N12 gives tetragonal SrTiO3 (space group I4/mcm) (+3.6% shear strain between [110] and [001]) (remark: without LO-TO splitting) a highest phonon wavenumber at q = 0 (without LO–TO splitting) of 825 1/cm. In the lab, unstrained SrTiO3 (cubic perovskite, Pm-3m) shows a highest zone-centre phonon of 546 cm⁻¹ (earlier experimental reports).
GGA-PBEsol gives Nb3WCN2 (space group #44) (remark: without LO-TO splitting) a highest phonon wavenumber at q = 0 (without LO–TO splitting) of 683 1/cm.
GGA-PBEsol gives ordered Sn0.5Ge0.5Se0.5Te0.5 (space group #99) (remark: without LO-TO splitting) a highest phonon wavenumber at q = 0 (without LO–TO splitting) of 171 1/cm.
HSE predicts that ZrNbAs (space group I4/mmm) (remark: without LO-TO splitting) has a highest phonon wavenumber at q = 0 (without LO–TO splitting) of 289 1/cm.